DFT results

At the PBE level, a sheet of GeBiSbTe4 (remark: doubtful) shows an IP of 4.52 eV.

At the PBEsol level, a rhombohedral Sc₂O₃(112̄0) slab in R3̄ (5.4 Å thick film) shows an IP of 5.79 eV.

According to revTPSS, an atomically thin sheet of In₃AlGa₂Se₆ (remark: doubtful) has an IP of 6.06 eV.

At the LAK level, an orthorhombic Ag₂GeS₃(100) slab in Cmc2₁ (5.8 Å thick film) shows an IP of 5.90 eV.

At the PBEsol level, a monoclinic B₃Al₂As₅(100) slab in C2 (4.1 Å thick film) shows an IP of 4.50 eV.

At the LDA level, a beta-Ge₃N₄(0001) slab in P6₃/m (6.2 Å thick film) shows an IP of 6.30 eV.

At the WC level, a wurtzite MgS(101̄0) slab in P6₃mc (7.0 Å thick film) shows an IP of 6.54 eV.

At the HSE06 level, an atomically thin sheet of Ga₃Te₂Se shows an IP of 5.55 eV.

According to LDA, a sheet of InGaSe2 in P-3m1 (1 layer) (remark: doubtful) has an IP of 6.27 eV.

At the PBEsol level, the (100) surface of YNbO4 in P21 (5.1 Å film) shows an IP of 6.79 eV.

At the PBEsol level, a monoclinic ZnWO₄(010) slab in P2/c (11.6 Å thick film) shows an IP of 7.27 eV.

According to PBE+D3, a tetragonal Ga₂AlP₃(100) slab in I4̄m2 (3.9 Å thick film) has an IP of 5.62 eV.

At the rVV10 level, an atomically thin sheet of rhombohedral NiBr₂ in R3̄m (2 monolayers) shows an IP of 6.15 eV.

According to PBE, the (110) surface of cubic KBH4 in F-43m (9.5 Å film) has an IP of 6.52 eV.

According to PBE, a rhombohedral HfZrC₂(101̄0) slab in R3̄m (3.8 Å thick film) has an IP of 3.58 eV.

At the rSCAN level, a rhombohedral Cd₂STe(112̄0) slab in R3m (6.7 Å thick film) shows an IP of 5.84 eV.

At the HSE03 level, a (110) slab of rutile (TiO₂) (9.7 Å thick film) shows an IP of 8.36 eV. Experimentally, it has an ionisation energy of 8 eV ((110) face).

According to HSE06@PBE, an atomically thin sheet of rhombohedral In₂SeS in R3m (2 monolayers) (remark: doubtful) has an IP of 6.46 eV.

At the PBE0@PBE level, an atomically thin sheet of orthorhombic Sb₂S₃ in Pnma (1 monolayer) shows an IP of 6.07 eV.

According to PBEsol, an orthorhombic AgTaS₃(001) slab in Pnma (12.3 Å thick film) has an IP of 5.68 eV.

At the PBEsol level, a monoclinic Ga₅AlP₆(010) slab in Cm (17.3 Å thick film) shows an IP of 5.37 eV.

At the LDA level, an atomically thin sheet of monoclinic BiSbSeTe₂ in P2₁/m (2 monolayers) shows an IP of 5.07 eV.

At the PBEsol level, an orthorhombic GaAl₂P₂As(010) slab in Imm2 (11.7 Å thick film) shows an IP of 5.32 eV.

According to PBE, the (010) surface of Ta2O5 in Cmmm (19.4 Å film) has an IP of 5.55 eV.

At the LDA level, a rhombohedral Zn₂AsBr(112̄0) slab in R3m (6.1 Å thick film) shows an IP of 5.59 eV.

At the PBE level, a (111) slab of cubic diamond (C) (d_slab = 12.3 Å, hydrogen termination) shows an IP of 3.43 eV.

At the PBE level, the (100) surface of TiBrCl in P4/nmm (9.2 Å film) shows an IP of 3.64 eV.

At the LDA level, an atomically thin sheet of MoSSe shows an IP of 5.88 eV.

At the PBEsol level, the (110) surface of LiAsSe2 in C2/m (10.8 Å film) shows an IP of 5.10 eV.

According to vdW-DF, an orthorhombic CoSbO₄(110) slab in Imma (4.2 Å thick film) has an IP of 5.99 eV.

At the HSE06 level, the (111) surface of vacancy-ordered double perovskite Cs2TeCl6 in Fm-3m (6.2 Å film) shows an IP of 6.72 eV.

At the PBE level, a (112̄0)-oriented film of Ga₂PSb (~8 Å thick, outermost Sb replaced by As) shows an IP of 5.15 eV.